First-principles data

- MoPt2-type VPt2, (010) facet, thickness t = 3.8 Å: revPBE density of states within about 0.2 eV of the Fermi level 1.956 states/eV per atom
- BiTeI [P3m1], neutral I-on-Te antisite, 27-atom cell, from the pure elements: PBE+D3(BJ) defect formation energy 0.25 eV
- As4S3Se3 [Cm, No. 8], two-dimensional (2D) nanosheet, 2 layers thick: PET-OMat-S+D3(BJ) (machine-learned potential) cleavage energy 0.49 J/m²
- NbAs [I41md], (110) surface, 6.1 Å film: DFT (PBEsol) surface energy 2.13 J/m²
- MnFeGe2 [P21, No. 4]: DFT (PBEsol) lattice constant a 4.648 Å, lattice constant b 4.656 Å, lattice constant c 4.654 Å, density 8.443 g/cm³, mean distance to the nearest neighbour 2.367 Å, β of the conventional cell 90.27 °
- TaNb3N4 [P-6m2, No. 187]: DFT (PBE) volume 10.7 Å³ per atom
- ilmenite-type magnesium metagermanate [R-3, No. 148]: DFT (PBE) density 4.769 g/cm³, mean distance to the nearest neighbour 1.921 Å, lattice constant a 5.011 Å, lattice constant c 13.93 Å, mean distance from Ge to its 3 nearest neighbours 1.891 Å [lab value: density = 4.97 g/cm³ (ilmenite), a = 4.938, c = 13.743 Å (diffraction)]
- titanium(III) oxychloride [Pmmn, No. 59], two-dimensional (2D) nanosheet, 1-layer: DFT (LDA) density of states within about 0.2 eV of the Fermi level 0.520 states/eV per atom
- SnSi11 [P1, No. 1]: HSE06@PBE calculated band gap 0.91 eV
- YSbI6 [R3, No. 146]: HSE06@PBE calculated smallest direct gap 3.422 eV
- CuSn4 [Ccce, No. 68], (110) facet, thickness t = 8.5 Å: DFT (PBE) work function 4.04 eV
- hcp titanium, (0001) facet, thickness t = 4.6 Å: MACE-MPA-0 (machine-learned potential) surface energy 1.77 J/m² [lab value: Ti (P63/mmc): mean surface energy = 1.7 J/m²]
- Mg4ZnO5 [Immm, No. 71], indium-for-zinc substitution, 1 in every 5 substituted: DFT (PBE) (remark: doubtful: it includes the strain energy of another functional's geometry) substitution energy 2.68 eV
- Hf3ZrC4 [R-3m], neutral Hf vacancy (site 1 of 2), 32-atom cell: DFT (PBE) density of states within about 0.4 eV of the Fermi level 0.300 states/eV per atom
- ZrGeSi [F222, No. 22], (110) facet, thickness t = 8.9 Å: PET-OMat-S (machine-learned potential) surface energy 1.72 J/m²
- cubic SrF2 [Fm-3m], (110) surface, 4.1 Å film: HSE06@PBE electron affinity 1.01 eV
- La3Mg [Pm-3m, No. 221], (111) facet, thickness t = 5.8 Å: optB88-vdW (remark: doubtful: it includes the strain energy of another functional's geometry) surface energy 0.96 J/m²
- GdYPt2Bi2 [R3m]: LAK largest spin moment on one atom 6.779 μB
- FeSeS [Pmn21, No. 31]: MACE-MPA-0 (machine-learned potential) (remark: without LO-TO splitting) top optical phonon 330 cm⁻¹
- WN [P63mc], neutral W vacancy, 36-atom cell, N-rich: DFT (PBE) defect formation energy 1.64 eV
- GeO2, (0001) film, about 10 Å thick: hybrid DFT (HSE06) calculated smallest direct gap 5.157 eV
- BaSrTiSnO6 [Pmmm]: rSCAN mean electron mass 0.39 electron masses
- Zr2SnGeO8 [P2/m, No. 10]: DFT (PBEsol) volume 11.8 Å³ per atom
- SnGe4SiN8 [Pm, No. 6], sulfur-for-nitrogen substitution (site 5 of 8), 12.5% S-doped: DFT (r2SCAN) lattice constant a 8.653 Å, lattice constant b 3.189 Å, lattice constant c 8.430 Å, mean distance from the doped site to its 3 nearest neighbours 2.373 Å, change in volume per atom 11.44 %
- zirconium titanate [P21/m, No. 11], (010) facet, thickness t = 5.8 Å: DFT (PBEsol) mean distance to the nearest neighbour 1.855 Å, distance between the film's outermost nuclei 5.119 Å, shortest distance between two atoms 1.797 Å
- Co2Pd [P-3m1, No. 164], (11-20) facet, thickness t = 6.4 Å: DFT (LDA) surface energy 2.47 J/m²
- CaZnO2 [R-3m, No. 166], (11-20) facet, thickness t = 8.0 Å: DFT (r2SCAN) mean distance to the nearest neighbour 2.136 Å, distance between the film's outermost nuclei 6.737 Å, shortest distance between two atoms 1.995 Å
- RuFe2Ni [P4/mmm]: DFT (PBE) lowest optical phonon at the zone centre (negative if imaginary) 142.1 cm⁻¹
- HfTiTe4 [P-3m1, No. 164], neutral interstitial oxygen atom, 24-atom supercell: PBE+D3(BJ) largest shift of a host atom 0.860 Å
- BiSbSeTe2, neutral vacancy on the bismuth sublattice (next to 4 Se and 2 Te) in a sheet, 20-atom supercell: DFT (LDA) (remark: doubtful) work function 5.52 eV
- LaPt2GeSi [P4/nmm, No. 129]: DFT (PBE) lattice constant a 4.361 Å, lattice constant c 10.06 Å
- Ti6AlSiC4 [P-6m2, No. 187], neutral vacancy on the carbon sublattice (site 2 of 2), 48-atom supercell, referenced to the pure elements: SevenNet-l3i5 (machine-learned potential) defect formation energy 1.88 eV